Simulation summary

According to LDA, rock-salt zirconium nitride (Fm-3m) (remark: doubtful: it includes the strain energy of another functional's geometry) has a formation energy of -2.3 eV atom⁻¹. Measurements on it find a formation enthalpy of -368.4 kJ/mol, or -1.909 eV/atom (B1).
At the PBE level, a neutral vacancy on the Ge sublattice (V_Ge) (site 1 of 5) in ordered Ge0.875Si0.125 (Amm2) (32-atom supercell) shows an average displacement of first-nearest-neighbor atoms away from the defect site of -0.249 Å and a largest displacement of a host atom of 0.393 Å.
At the r2SCAN level, AsGa2I (Cm) (remark: doubtful: it includes the strain energy of another functional's geometry) shows a formation energy of -0.2 eV atom⁻¹.
According to LDA, BN (boron nitride) (P-6m2) has an average volume per atom of 9 Å^3/atom. As measured, BN (F-43m) has a volume of 5.91 Å³/atom (diffraction).
According to PBE, the (11-20) facet of CoSi2 (cobalt disilicide) (P-3m1) (film 5.6 angstroms in thickness) has an average distance from each atom to its closest neighbor of 2.250 Å, a height difference between the highest and lowest nuclei in the film of 4.026 Å and a minimum atomic pair distance r_min of 2.211 Å.
According to LDA, a (100) film of ZrO2 (about 9 Å thick) has an ionization potential of 5.5 eV.
According to PBEsol, the (0 1 0) facet of HfN3TiZr (Imm2) (film 6.7 angstroms in thickness) has a specific surface energy of 1.6 J/m^2.
According to PBE, the (010) surface of InGaAs2 (Cm) (10.5 Å film) has an ionization potential of 4.9 eV.
According to RPBE, ordered Mg0.5Zn0.5GeO3 (R3) has a CBM effective mass of 0.26 m_e.
At the LDA level, the (11-20) facet of PbSeSnTe (R3m) (film 8.8 angstroms in thickness) shows a specific surface energy of 0.4 J/m^2.
At the PBEsol level, Bi2Fe12PbSn (P-6m2) shows a net magnetic moment μ of 1.8 μB per atom.
At the PBEsol level, Sb replacing Te (Sb_Te) in Se2Sn3Te (P-3m1) (1/4 substitution) shows a unit-cell edge length a of 4.240 Å, a cell parameter along the c axis of 10.60 Å, a mean distance between the dopant and its 6 nearest neighbours of 3.044 Å and a lattice volume change on a per-atom basis of -0.842 %.
At the HSEsol level, ordered ZnSe0.8Te0.2 (I-4m2) shows a calculated widest band gap in the vicinity of the Fermi level of 2.038 eV and a calculated HOMO-LUMO energy gap ΔE_HL of 2.038 eV.
According to PBE+D3, a two-dimensional crystal of ordered GaTe0.5Se0.5 (P6_3mc) (2-layer stack) has a m_h* (harmonic average over directions) of 0.201 m_e.
At the PET-MAD-S 1.6 (machine-learned potential) level, Pb2Si4C5Ge (Pm) shows a shear modulus (VRH average) of 83.27 GPa, a VRH Young's modulus of 207.2 GPa, a highest zone-center phonon frequency of the computed cell of 853.5 cm-1, a ν_H of 0.244, an aggregate compressional wave velocity V_P of 6.225 km s⁻¹ and a polycrystalline shear wave velocity of 3.623 km s⁻¹.
At the PET-OMat-S (machine-learned potential) level, BaS2Sn (P2_1/c) shows a formation energy of -1.3 eV atom⁻¹.